formula & symmetry & system & expt. & method & remark & result \\
\hline
tetragonal AgPd5Te & P4/mmm & - & - & DFT-r2SCAN & - & bulk resistivity at room temperature 10 μΩ·cm \\
LaPdGa2Si & Imm2 & - & - & DFT-r2SCAN & - & min. optical phonon freq. at Γ (imag. as negative) 39.51 cm^-1 \\
trigonal GaSiCN & P3m1 & - & - & TM & - & cell volume per atom 11 Å³/atom \\
stannite Cu2HgSnSe4 & I-42m & +1% uniaxial strain along [110] & - & DFT-r2SCAN & - & min. optical phonon freq. at Γ (imag. as negative) 35.54 cm^-1 \\
Co4NiAu & P4/mmm & - & - & PBEsol+SOC & - & electronic density of states near the Fermi level (within about 0.2 eV) 1.021 states/eV per atom; largest local magnetic moment (spin contribution) 1.651 μ_B; largest absolute orbital contribution to an atom's magnetic moment 0.063 μ_B \\
PbWF6 & Fm-3m & - & - & DFT-r2SCAN & - & formation energy per atom -2.4 eV per atom \\
rhombohedral Mo3Fe3Ge2 & R32 & - & - & r2SCAN+rVV10 & doubtful: it includes the strain energy of another functional's geometry & alloy formation enthalpy from the Pm-3n parent compounds Fe3Ge and Mo3Ge 244.9 meV per atom \\
cubic AlSrF6 & Fm-3m & (001) biaxial strain, ε = +2.4% & - & DFT-PBEsol & - & cell volume per atom 19 Å³/atom \\
cubic RhVSb & F-43m & at 2.5 gigapascals & - & DFT-r2SCAN & - & a-axis length 6.014 angstrom; ρ 8.415 g/cm³; mean nearest-neighbour distance 2.604 angstrom \\
monoclinic InCuCd2Se4 & Cm & - & - & MACE-MPA-0 (machine-learned potential) & - & formation energy per atom -0.5 eV per atom \\
CsScCdF6 & P312 & - & - & PET-MAD-S 1.6 (machine-learned potential) & - & cell volume per atom 20 Å³/atom \\
tetragonal AlInTiY & P4mm & - & - & r2SCAN+SOC & not the ground state & electronic density of states near the Fermi level (within about 0.2 eV) 0.469 states/eV per atom; largest local magnetic moment (spin contribution) 1.034 μ_B; largest absolute orbital contribution to an atom's magnetic moment 0.028 μ_B \\
rhombohedral Al3Zn2 & R-3m & - & - & DFT-r2SCAN & - & cell volume per atom 15 Å³/atom \\
tetragonal Au3Mn2Mg & P4/mmm & - & - & PBEsol+SOC & not the ground state & net magnetic moment μ 1.4 μB/atom \\
monoclinic AlWS4 & P21/c & - & - & AM05 & - & cell volume per atom 18 Å³/atom \\
monoclinic Ti4PAsBiSb & P2/m & - & - & MACE-MPA-0 (machine-learned potential) & - & min. optical phonon freq. at Γ (imag. as negative) 60.73 cm^-1 \\
NaSrAlF6 & P312 & - & - & PET-MAD-S 1.6 (machine-learned potential) & - & Voigt–Reuss–Hill shear modulus 27.71 GPa; Young's modulus (Voigt–Reuss–Hill average) 72.38 GPa; C11 102.0 GPa; C12 53.03 GPa; C13 44.94 GPa; C33 77.83 GPa \\
triclinic Ga2SeS & P1 & - & - & rVV10 & doubtful: it relaxed to a cell whose proportions differ from the given one's by over 8% & formation energy per atom -0.6 eV per atom \\
monoclinic Sr4P2ClBr & P2/m & - & - & r2SCAN+D3(BJ)-ATM & - & formation energy per atom -1.9 eV per atom \\
hexagonal WP & P63/mmc & relaxed from the NiAs structure type & WP (Pnma): volume 14.39 Å³/atom (diffraction) & r2SCAN-L & - & cell volume per atom 15 Å³/atom \\
RbNa2TeH & P4/mmm & - & - & DFT-PBEsol & doubtful; without LO-TO splitting & highest Γ-point phonon frequency 916 cm^-1 \\
Al2O3 & R3m & -1.5% biaxial strain in the (0001) plane & unstrained Al2O3 (R-3c): volume 8.50 Å³/atom (diffraction) & WC & - & cell volume per atom 9 Å³/atom \\
orthorhombic Ga4Pt2CaSr & Amm2 & - & - & TPSS & doubtful: it includes the strain energy of another functional's geometry & formation energy per atom -0.7 eV per atom \\
tetragonal Al3AgMn2 & P4/mmm & - & - & DFT-HSE06 & doubtful & cell volume per atom 15 Å³/atom \\